Simulation summary

Within PET-OMAD-S (machine-learned potential), SnZnMg (F-43m) is found to have a bulk elastic modulus of 55 GPa.
BiAgTe2 (R-3m) was studied in PET-OMAD-S (machine-learned potential), where its bulk elastic modulus equals 50 GPa.
Within PBEsol, ordered HgS0.5Se0.5 (P3m1) is found to have a bulk elastic modulus of 55 GPa.
Within PET-OMAD-S (machine-learned potential), Ga2CuLiTe4 (I-4) is found to have a bulk elastic modulus of 41 GPa.
rock-salt BaO (Fm-3m) was studied in PBE, where its bulk elastic modulus equals 70 GPa. In the lab, BaO (Fm-3m) shows a bulk modulus of 74.06 GPa (298 K, isothermal).
RuTaN (P4/nmm) was studied in PET-OMat-S (machine-learned potential), where its bulk elastic modulus equals 285 GPa.
Within PET-OMAD-S (machine-learned potential), hexagonal La2O3 (pressure: 4 GPa) (remark: doubtful: it relaxed to a cell whose proportions differ from the given one's by over 8%) is found to have a bulk elastic modulus of 174 GPa. Measurements on La2O3 (A-type hexagonal, P-3m1) at ambient pressure find a bulk modulus of 113 GPa.
zinc-blende BP (F-43m) was studied in PBEsol, where its bulk elastic modulus equals 169 GPa. As measured, it has a bulk modulus of 173 GPa.
Within PBEsol, Nb2MoCN2 (P-6m2) is found to have a bulk elastic modulus of 333 GPa.
GaBP2 (P-4m2) was studied in PBEsol, where its bulk elastic modulus equals 117 GPa.
MgGeN2 (R-3m) was studied in PBEsol, where its bulk elastic modulus equals 198 GPa.
Within r²SCAN, GaB2N2P (I-4m2) is found to have a bulk elastic modulus of 216 GPa.
Rh3Ir (Pm-3m) was studied in PBEsol, where its bulk elastic modulus equals 322 GPa.
Within LDA, CsCl-type TlY (Pm-3m) is found to have a bulk elastic modulus of 70 GPa.
Co6WTa (P-6m2) was studied in r²SCAN, where its bulk elastic modulus equals 292 GPa.
zinc-blende AlAs (F-43m) (+1.5% biaxial strain in the (110) plane) was studied in PBEsol, where its bulk elastic modulus equals 66 GPa. Experiment gives unstrained AlAs (F-43m) a bulk modulus of 74 GPa (X-ray diffraction in a diamond anvil cell).